Computed values

Cr<sub>2</sub>F<sub>5</sub> (space group C2/c), transition: Néel by HSE06 fit to orders -> Curie–Weiss temperature Θ<sub>CW</sub> from a spin-model fit to HSE06 energies of magnetic orders -38 K; vs experiment: Curie-Weiss temperature -95 K (from the magnetic susceptibility)
CaCrF<sub>5</sub> (space group C2/c), transition: Néel by HSE06 fit to orders -> Curie–Weiss temperature Θ<sub>CW</sub> from a spin-model fit to HSE06 energies of magnetic orders -10 K; vs experiment: Curie-Weiss temperature -28 K (powder, magnetic susceptibility)